Computed values

Al3Ga5SSe7 (space group P3m1); PBEsol+D3(BJ); calculated E_gap: 0.84 eV
Mg4Pb6S5Se4Te (space group Pm); GGA-PBEsol; directional harmonic mean hole mass ⟨1/m_h*⟩⁻¹: 0.182 m0
Ba-Ni-Cu compound BaNiCu2 (space group R3m), +2% biaxial strain in (0001), no Poisson relaxation; MACE-MPA-0 (machine-learned potential); strain-induced change in total energy: 8.568 meV atom⁻¹; average in-plane stress (σ_xx + σ_yy)/2 (tensile > 0): 3.031 GPa
cesium gallium fluoride Cs3GaF6 (space group I4/mmm); vdW-DF-cx (remark: doubtful: it includes the strain energy of another functional's geometry); ΔE_f: -3.06 eV/atom
defect chalcopyrite CdAl2Se4 (space group I-4); r²SCAN; conduction-band effective mass: 0.21 m0
rhombohedral BiFeO3 (space group R3c); PET-OMat-S+D3(BJ) (machine-learned potential); volume: 12.6 A^3/atom; vs measured: volume = 12.40 Å³/atom (10 K, diffraction)
Mn-Ir-Sn compound MnIr2Sn4 (space group R-3m); GGA-PBEsol (remark: not the ground state); lowest Γ-point phonon frequency excluding acoustic modes (imaginary reported as negative): 41.08 cm-1
S3Se3TiZr2 (space group R3), uniaxially strained by +1% along [11-20], zero transverse strain; r2SCAN+D3(BJ); strain-induced change in total energy: 0.830 meV atom⁻¹; uniaxial normal stress (compression negative): 1.306 GPa
hafnium titanium nickel antimonide Hf2Ti4NiSb (space group Pm), +0.8% isotropic strain within the (100) plane; r²SCAN; a-axis lattice constant: 5.159 Å; b-axis lattice constant: 5.204 Å; unit-cell edge length c: 5.293 Å; mass density: 8.516 g cm⁻³; ⟨d_NN⟩: 2.593 Å; minimum first-shell distance around Ti: 2.477 Å
La-Ni-Al compound LaNiAl (space group C2/m); OFR2; electronic density of states near the Fermi level (within about 0.2 eV): 0.501 states/eV per atom
Co2FeSi (space group P4/mmm); RPA@PBEsol (remark: doubtful: it includes the strain energy of another functional's geometry); energy relative to the ordered Fm-3m structure: 117.8 meV atom⁻¹
Li-Nb-Ir-Al compound LiNbIrAl (space group P-43m); SCAN (remark: doubtful: it includes the strain energy of another functional's geometry); energy relative to the ordered F-43m structure: 371.8 meV atom⁻¹